## AlCo [Pmm2, orthorhombic]
DFT-PBEsol results
net spin moment: 0.4 μB per atom

## TiCoGa5 [P4/mmm], +2% uniaxial strain along [001], other dimensions held
DFT-PBE results
⟨dNN⟩: 2.555 Å
shortest Ga–neighbor distance in the first coordination shell: 2.442 Å
longest Ga–X distance (X = first-shell neighbor): 2.884 Å

## HfSeO, sheet, +1% biaxial strain in its plane
HSE06@PBE results
calculated electronic band gap: 2.1 eV

## MoW₂Nb [Pm, monoclinic], P = 2 GPa
DFT-PBEsol results
DOS within ~0.2 eV of EF: 0.424 states/eV per atom
mean Fermi speed: 7.575 10⁵ m/s

## Al₂BiLaO₆ [I-42m, tetragonal]
DFT-PBE results
cell parameter a: 5.376 Å
lattice parameter c: 7.692 Å
mass density: 7.438 g/cc
⟨dNN⟩: 2.039 Å

## GeSb₂S₄, freestanding sheet, isotropic in-plane strain of -0.5%
RPBE results
remark: doubtful
ionization energy: 4.9 eV

## NiPtCo [P3m1, trigonal]
r2SCAN+rVV10 results
net spin moment: 1.0 μB per atom

## Au₃Pd [C2/m, monoclinic], +1.6% equibiaxial strain in (100)
DFT-PBE results
remark: doubtful
strain-induced change in total energy: 3.924 meV atom⁻¹

## Pb₃Ru₂ [P-4c2, tetragonal]
PET-MAD-S 1.6 (machine-learned potential) results
volume per atom: 21 Å³ per atom

## B2 ZrRu [Pm-3m], -1.2% biaxial strain in the (001) plane
DFT-r2SCAN results
DOS within ~0.2 eV of EF: 0.265 states/eV per atom
mean Fermi speed: 7.462 10⁵ m/s
strain-induced change in total energy: 6.364 meV atom⁻¹
average in-plane stress (tensile positive): -4.894 GPa

## W3MoS8 [P-6m2], at 4 GPa
PBE+D3(BJ) results
calculated lowest direct band-gap energy E_dir: 1.582 eV
observed: Mo0.25W0.75S2 (alloy, P63/mmc): optical gap 1.9 eV (1 layer, reflectance contrast at room temperature)

## WSnO₅ [I4mm, tetragonal]
DFT-PBE results
remark: doubtful
orientationally averaged effective hole mass (harmonic average): 1.561 m_e